DFT results

Calculations on ordered W₀.₅Mo₀.₅ [Fd3̄m] with AM05 yield a cell volume per atom of 15.5 Å³/atom.
Measurements on TaNi3 (I4/mmm) find a volume of 12.26 Å³/atom (diffraction). With DFT-HSE06, we obtain for tetragonal TaNi₃ a cell volume per atom of 11.9 Å³/atom.
Calculations on Sc₂ZrN₃ [Immm] (under uniaxial strain of -1.5% in the [010] direction) with HSE12s yield a cell volume per atom of 11.3 Å³/atom.
With r²SCAN+SOC, we obtain for CaMgLaAg [P4mm] a cell volume per atom of 28.8 Å³/atom.
Calculations on SrY₃Si₄ [Cm] with DFT-r2SCAN yield a cell volume per atom of 23.0 Å³/atom.
Calculations on InAl5N4As2 [R3] (+1.6% biaxial strain in the (0001) plane) with DFT-r2SCAN yield a cell volume per atom of 16.1 Å³/atom.
With vdW-DF3-opt2, we obtain for CdAsP [P3m1] a cell volume per atom of 20.8 Å³/atom.
Calculations on Sc2Pd3In2 [R-3m] with N12 yield a cell volume per atom of 18.8 Å³/atom.
With LAK, we obtain for ScAuPtZn [F4̄3m] a cell volume per atom of 17.5 Å³/atom.
With PET-OMat-S (machine-learned potential), we obtain for NiP2O6 [C2/m] a cell volume per atom of 12.8 Å³/atom.
Calculations on Ca₄MgS₅ [Immm] with HISS yield a cell volume per atom of 22.0 Å³/atom.
Calculations on BaCuGe₂ [R3̄m] with DFT-PBEsol yield a cell volume per atom of 22.2 Å³/atom.
With r²SCAN+SOC, we obtain for ordered Zn₀.₅Hg₀.₅Te [P3m1] (+1.5% isotropic strain within the (112̄0) plane) a cell volume per atom of 32.4 Å³/atom.
With Stillinger-Weber (force field), we obtain for Cd4SSe3 [Pmn21] (at 4.5 GPa) a cell volume per atom of 25.0 Å³/atom.
Calculations on Zn4SeS2Te [Cm] with r²SCAN+D4 yield a cell volume per atom of 22.3 Å³/atom.
With DFT (LDA), we obtain for Au₂CdI₄ [P4̄2m] a cell volume per atom of 33.7 Å³/atom.
Calculations on MgLu2SnO6 [R-3] with DFT-r2SCAN yield a cell volume per atom of 12.4 Å³/atom.
Calculations on Bi3SbSe3Te3 [R3m] with optPBE-vdW yield a cell volume per atom of 32.8 Å³/atom.
Measurements on unstrained BaNiO3 (P63mc) find a volume of 13.20 Å³/atom (diffraction). Calculations on BaNiO₃ [P6₃mc] (under uniaxial strain of +2.4% in the [11̄00] direction) with DFT-PBEsol yield a cell volume per atom of 13.1 Å³/atom.
With r²SCAN+SOC, we obtain for Ti₆Si₂C [P6̄2m] a cell volume per atom of 14.1 Å³/atom.
With DFT-HSE06, we obtain for ZrIrCu [Cmcm] (at 5 GPa) a cell volume per atom of 15.9 Å³/atom.
Calculations on antiperovskite Mg₃NBi with DFT-PBEsol yield a cell volume per atom of 16.9 Å³/atom.
Calculations on MgTaN2 [R-3m] with DFT-PBEsol yield a cell volume per atom of 10.3 Å³/atom.
Calculations on CdHg₂ZnTe₃S [Cm] with rev-vdW-DF2 yield a cell volume per atom of 32.2 Å³/atom.
With PET-OMAD-S (machine-learned potential), we obtain for MgScCu2 [Fm-3m] a cell volume per atom of 15.7 Å³/atom.
With DFT-PBEsol, we obtain for Na2SCl4IBr [I4] a cell volume per atom of 27.9 Å³/atom.
Calculations on GaAl₃P₂Bi₂ [R3m] (-1.5% isotropic strain within the (0001) plane) with HSE03 yield a cell volume per atom of 25.3 Å³/atom.
With DFT-r2SCAN, we obtain for Ag₂Pb₂Se₃ [C2/m] a cell volume per atom of 27.0 Å³/atom.
With DFT-PBEsol, we obtain for SrAg₂GaSn [Imm2] a cell volume per atom of 22.7 Å³/atom.
With DFT-PBEsol, we obtain for CoRh3Fe2Ga2 [Fmmm] a cell volume per atom of 12.8 Å³/atom.
With HSE12s, we obtain for ordered Sr₀.₇₅Ca₀.₂₅Cl₂ [I4/mmm] a cell volume per atom of 27.6 Å³/atom.
With DFT-r2SCAN, we obtain for MgSiN₂ [R3̄m] a cell volume per atom of 13.2 Å³/atom.